r2SCAN+D3(BJ) run on rhombohedral LaCl2Br in R-3m (remark: without LO-TO splitting) finished: highest optical phonon frequency at Γ = 266 cm^-1
PET-OMAD-S (machine-learned potential) run on tetragonal AgMg2GaO4 in I-42m (remark: without LO-TO splitting) finished: highest optical phonon frequency at Γ = 625 cm^-1
PBEsol run on Ba2ZnCd in P4/mmm (remark: without LO-TO splitting) finished: highest optical phonon frequency at Γ = 99 cm^-1
r2SCAN run on tetragonal Mg3Cu2Pb in P4/mmm (remark: without LO-TO splitting) finished: highest optical phonon frequency at Γ = 278 cm^-1
PBEsol run on monoclinic TaPt5 in C2/m, +3% biaxial strain in the (001) plane (remark: without LO-TO splitting) finished: highest optical phonon frequency at Γ = 182 cm^-1
PET-MAD-S 1.6 (machine-learned potential) run on PdAu2Sn4 in R-3m, +1% uniaxial strain along [0001] (remark: without LO-TO splitting) finished: highest optical phonon frequency at Γ = 171 cm^-1
PET-OMAD-S (machine-learned potential) run on monoclinic Y2Zn3Al in Cm (remark: without LO-TO splitting) finished: highest optical phonon frequency at Γ = 298 cm^-1
PBEsol run on trigonal Zr2Ni4ZnAl in P-3m1 (remark: without LO-TO splitting) finished: highest optical phonon frequency at Γ = 359 cm^-1
PET-OMAD-S (machine-learned potential) run on orthorhombic Zr4Ta4Al3Ga in Amm2 (remark: without LO-TO splitting) finished: highest optical phonon frequency at Γ = 339 cm^-1
PBEsol run on orthorhombic Ti2Fe in Cmcm (remark: without LO-TO splitting) finished: highest optical phonon frequency at Γ = 319 cm^-1
PBEsol run on rhombohedral ordered AlP0.8Sb0.2 in R3m, -0.5% biaxial strain in the (0001) plane (remark: without LO-TO splitting) finished: highest optical phonon frequency at Γ = 443 cm^-1
PBEsol run on orthorhombic RbO2Cl in Cmcm, on the lattice of KO2Cl (remark: without LO-TO splitting) finished: highest optical phonon frequency at Γ = 830 cm^-1
r2SCAN run on monoclinic ordered Sn0.25Si0.375Ge0.375 in Pm, +2% uniaxial strain along [001], other dimensions held (remark: without LO-TO splitting) finished: highest optical phonon frequency at Γ = 383 cm^-1
PET-MAD-S 1.6+D3(BJ) (machine-learned potential) run on orthorhombic Rb2PdF3Br in Amm2 (remark: without LO-TO splitting) finished: highest optical phonon frequency at Γ = 501 cm^-1
PBEsol run on Zr2PtAl3 in Cmmm (remark: without LO-TO splitting) finished: highest optical phonon frequency at Γ = 319 cm^-1
PBEsol run on Pd4Zn3Al in I4/mmm (remark: without LO-TO splitting) finished: highest optical phonon frequency at Γ = 283 cm^-1
N12 run on YPt2Pd in P4/mmm (remark: without LO-TO splitting) finished: highest optical phonon frequency at Γ = 197 cm^-1
PET-OMAD-S (machine-learned potential) run on rhombohedral La4Mg3Ga in R-3m, at 2 GPa (remark: without LO-TO splitting) finished: highest optical phonon frequency at Γ = 213 cm^-1
HSEsol run on tetragonal NiCuAl2 in I-4m2 (remark: without LO-TO splitting) finished: highest optical phonon frequency at Γ = 406 cm^-1
EAM (force field) run on tetragonal Ag5Cu3 in P4/mmm (remark: without LO-TO splitting) finished: highest optical phonon frequency at Γ = 233 cm^-1
PBEsol run on cubic Sr2RuH6 in Fm-3m (remark: without LO-TO splitting) finished: highest optical phonon frequency at Γ = 1776 cm^-1
LDA run on BCl in P42/nmc, at 1.5 GPa (remark: without LO-TO splitting) finished: highest optical phonon frequency at Γ = 1410 cm^-1; vs experiment: BCl (P42/nmc) at ambient pressure: highest zone-centre phonon 1302 cm⁻¹ (Raman and infrared spectroscopy)
PET-OMat-S (machine-learned potential) run on monoclinic BaCoS2O8 in C2/m (remark: without LO-TO splitting) finished: highest optical phonon frequency at Γ = 1152 cm^-1
PBEsol run on Ga2BiSbS8 in Cmmm (remark: without LO-TO splitting) finished: highest optical phonon frequency at Γ = 344 cm^-1